AM05 predicts that LaGaB2O6 (space group R-3) (remark: doubtful) has a hole effective mass (harmonic mean over directions) of 3.220 mₑ.
PBEsol+DMFT gives Mg2MnN3 (space group P-1) (ε = -3% along [001], all other strain components zero) a highest long-lived on-site d-electron moment in the paramagnetic (PM) phase of 0.769 Bohr magnetons, a maximum instantaneous local moment of a d shell of 1.935 Bohr magnetons and a quasiparticle mass enhancement of 2.142.
vdW-DF3-opt2 gives VRh (space group Cmmm) (ε = -2.25% along [010], all other strain components zero) a near-Fermi-level density of states (DOS, window half-width ≈ 0.2 eV) of 0.777 states/eV per atom and a Fermi-surface average of vF of 2.761 10⁵ m/s.
MACE-MPA-0 (machine-learned potential) gives ScPbIO6 (space group P312) a formation enthalpy of -1.65 eV per atom.
DFT-HSE06 predicts that UNi2P2 (space group I4/mmm) (uniaxially strained by +0.75% along [110]) has a theoretical band gap of 0.00 eV.
DFT (LDA) predicts that Nb3Pd2 (space group I4/mmm) (remark: doubtful: it includes the strain energy of another functional's geometry) has a formation enthalpy of -0.27 eV per atom.
CHGNet 0.3.0 (machine-learned potential) predicts that L12 VRh3 (+2.4% (111) biaxial strain) has a V/N of 14.2 Å^3/atom. In the lab, unstrained VRh3 (Pm-3m) shows a volume of 13.55 Å³/atom (diffraction).
DFT-r2SCAN gives SrPdS2O (space group Cmcm) a V/N of 18.7 Å^3/atom.
PBE0-1/3 predicts that GeSb4Se7 (space group P-3m1) (remark: doubtful) has a theoretical lowest direct bandgap of 1.223 eV.
DFT-HSE06 gives YLuIn2Al4 (space group P4/mmm) a V/N of 20.5 Å^3/atom.
DFT-r2SCAN predicts that vacancy-ordered double perovskite Rb2SeBr6 (uniaxially strained by -1.2% along [111]) has a strain energy per atom of 0.411 meV atom⁻¹ and an axial stress under uniaxial loading (tensile positive) of -0.299 GPa.
vdW-DF-C09 gives Ta2TiSiC4 (space group P3m1) (-2% (10-10) biaxial strain) a near-Fermi-level density of states (DOS, window half-width ≈ 0.2 eV) of 0.412 states/eV per atom.
r²SCAN+rVV10 gives GaBN2 (space group Aem2) an a-axis length of 5.811 Å, a unit-cell edge length b of 6.116 Å, a cell length c of 4.792 Å, a ρ of 4.233 g/cm3 and a mean NN distance of 1.552 Å.
DFT-r2SCAN gives Ge5Si8C (space group R3m) a ρ of 3.624 g/cm3, a mean NN distance of 2.295 Å, an a-axis length of 3.812 Å, a cell length c of 65.52 Å and an avg. 1NN shell distance (Ge site) of 2.355 Å.
SCAN+rVV10 predicts that SrTaNO2 (space group Ima2) (-3% (001) biaxial strain) has a theoretical lowest direct bandgap of 1.248 eV. In experiments on unstrained SrTaNO2 (alloy, I4/mcm), the band gap is 2.2 eV.
TASK predicts that Hg3PI3 (space group Pm) (in the Hg3AsI3 lattice) has a hole effective mass (harmonic mean over directions) of 0.547 mₑ.
DFT-r2SCAN predicts that NaSrHfNbO6 (space group F-43m) (+1% (001) biaxial strain) has a theoretical band gap of 2.92 eV.
DFT-r2SCAN gives MgTaPd6 (space group P4/mmm) a near-Fermi-level density of states (DOS, window half-width ≈ 0.2 eV) of 0.420 states/eV per atom, a G_Hill of 75.38 GPa, a polycrystalline Young's modulus (Hill) of 197.5 GPa, a single-crystal elastic constant C11 of 242.0 GPa, a single-crystal elastic constant C12 of 149.6 GPa and a single-crystal elastic constant C13 of 138.9 GPa.
GW (G₀W₀@PBE) predicts that NaCl3 (space group R-3m) has a theoretical lowest direct bandgap of 5.350 eV.
DFT-PBEsol gives Cr2SnC (space group R3m) a V/N of 12.5 Å^3/atom.
PET-OMat-S (machine-learned potential) predicts that LaMnSbO6 (space group P312) has a K0 of 135 GPa.
DFT-PBEsol predicts that AgPd4NiSn2 (space group Amm2) has a near-Fermi-level density of states (DOS, window half-width ≈ 0.2 eV) of 0.457 states/eV per atom.
DFT-PBEsol predicts that Ba3SSe2 (space group P-3m1) (-1% (11-20) biaxial strain) has a theoretical lowest direct bandgap of 1.966 eV.
DFT-HSE06 gives LaCdIn2Al4 (space group P4/mmm) a theoretical band gap of 0.00 eV.
rMGGAC gives La2CrCu3P4 (space group P-4m2) a net magnetization of 0.01 Bohr magnetons per atom.
TPSS gives IrCoSi (space group P4/nmm) (remark: doubtful: it includes the strain energy of another functional's geometry) a formation enthalpy of -0.44 eV per atom.
DFT-PBEsol gives HfTi2C2 (space group P3m1) (at 2.5 GPa) a V/N of 12.8 Å^3/atom.
optB88-vdW gives ScPt3Ge (space group P4mm) a near-Fermi-level density of states (DOS, window half-width ≈ 0.2 eV) of 0.375 states/eV per atom.
DFT-r2SCAN predicts that α-Li3N has a theoretical lowest direct bandgap of 1.693 eV.
DFT-PBEsol gives SrCF (space group C2/m) a K0 of 57 GPa.
MACE-MPA-0 (machine-learned potential) predicts that Ba6Bi3Se2 (space group I4/mmm) has a V/N of 48.3 Å^3/atom.
DFT-PBEsol predicts that Al2Ti2O7 (space group C2/m) has a formation enthalpy of -2.98 eV per atom.